We ran DFT-HSE06 on Zn2(O2)F4 (space group #12) and found that its computed least direct gap is 4.77 eV.
When GdWO4I (space group #12) is calculated with DFT-HSE06, the computed least direct gap is 2.27 eV and the computed band gap with spin-orbit coupling is 1.90 eV.
When ScZr2InC (space group #123) is calculated with DFT-r2SCAN, the nearest neighbours (Sc–C) is 2.26 Å, the nearest neighbours (Zr–C) is 2.29 Å and the nearest neighbours (Zr–In) is 3.22 Å.
We ran r²SCAN+rVV10 on C8H10N16O5 (space group #15) and found that its energy above hull is 391 meV/atom, its cohesive energy is 4.58 eV/atom and its density is 1.93 g/cm³.
We ran DFT-r2SCAN on Sc5Mg3 (space group #65) and found that its computed band gap is 0.0 eV.
When iron monoboride (space group #141) is calculated with DFT-r2SCAN, the volume is 8 Å³/atom. Experiment gives FeB (Pnma) a volume of 8.23 Å³/atom (300 K, diffraction).
When BaCaMgBr6 (space group #163) is calculated with r²SCAN+rVV10, the volume is 34 Å³/atom.
We ran r²SCAN shifted to the HSE06 gap on KTlPtF6 (space group #163) and found that its refractive index at long wavelengths is 1.65, its electronic permittivity is 2.74, its refractive index at 589 nm is 1.68, its birefringence at long wavelengths is 0.025, its birefringence at 589 nm is 0.026 and its Abbe number is 30.